First-principles data

compound, symmetry, system, method, remark, result, experiment
TaN, P-62m, "(10-10) surface, 16.5 Å film", RPBE, -, density of electronic states g(E) within roughly 0.2 eV on either side of the Fermi level 0.244 states/eV per atom, -
zinc-blende InP, F-43m, -, PET-MAD-S 1.6+D3(BJ) (machine-learned potential), -, longitudinal sound velocity vl (polycrystalline) 4.718 km s⁻¹; transverse elastic wave velocity in the polycrystal 2.499 km s⁻¹; θD from elastic constants 283.0 K, "longitudinal speed of sound = 5.13 km/s (zincblende, 300 K), transverse speed of sound = 3.103 km/s (zincblende, 300 K, one of two shear modes), Debye temperature = 321 K"
MoNbS4, Cm, "As_S (site 1 of 4), 1 out of 24", GFN1-xTB (tight binding), doubtful: it relaxed to a cell whose proportions differ from the given one's by over 8%, density of electronic states g(E) within roughly 0.4 eV on either side of the Fermi level 0.602 states/eV per atom, -
TaSSe, P2_1/m, "nanosheet, 2 layers thick", rev-vdW-DF2, -, density of electronic states g(E) within roughly 0.2 eV on either side of the Fermi level 0.483 states/eV per atom, -
Pb2Sn2Se3S, I4/mmm, -, DFT (r2SCAN), doubtful: the cell's symmetry or starting geometry may have kept it from a lower structure, theoretical bandgap 0.0 eV, -
tetragonal InLiO2, -, "Ni_Li, 25% Ni doping, +1.2% biaxial strain in the (001) plane", DFT (PBE), "doubtful: the moment doesn't fit the electron count, so bands are partly filled on this k-mesh", theoretical HOMO-LUMO energy gap ΔEHL 0.000 eV, -
NbFeB, P31m, "neutral Fe vacancy, 27-atom cell", DFT (PBE), -, density of electronic states g(E) within roughly 0.4 eV on either side of the Fermi level 0.534 states/eV per atom; spin polarization near the Fermi level 2.37 %; largest on-site spin moment 1.267 μB, -
CoNi3Si8, Cmmm, "neutral Si vacancy (next to 2 Co, 2 Ni and 6 Si), 24-atom cell, from the pure elements", PET-OMat-S (machine-learned potential), -, formation energy 1.6 eV, -
ZnHf3N, Cmcm, "Zn_i^{0}, 30-atom supercell, elemental reference states", revPBE, doubtful: it includes the strain energy of another functional's geometry, formation energy 3.7 eV, -
NaTaSO2, P4/mmm, -, DFT (r2SCAN), doubtful: it includes the strain energy of another functional's geometry, energy relative to the composition-weighted average of NaTaO3 and NaTaS3 in their Pm-3m forms -15.10 meV per atom, -
Re2MoTi, Fm-3m, "(110) facet, d_slab = 6.6 Å", DFT (PBE), -, density of electronic states g(E) within roughly 0.2 eV on either side of the Fermi level 1.145 states/eV per atom, -
BiTl2AsCl8, Immm, -, AM05, -, CBM effective mass 0.48 m_0, -
ZrHfSe3Te, Pm, "nanosheet, 1 ML", PBE+D3(BJ), doubtful, density of electronic states g(E) within roughly 0.2 eV on either side of the Fermi level 0.123 states/eV per atom, -
In5P3Sb2, Imm2, "(100) surface, 4.3 Å film", PET-OMAD-S (machine-learned potential), -, surface energy 0.5 J m⁻², -
C54 TiSi2, Fddd, -, PET-OMat-S (machine-learned potential), -, volume 14 Å³/atom, volume = 14.14 Å³/atom (diffraction)
Cd2HgS2Se, P3m1, "(11-20) surface, 8.6 Å film", MS2, doubtful: it includes the strain energy of another functional's geometry, surface energy 0.3 J m⁻², -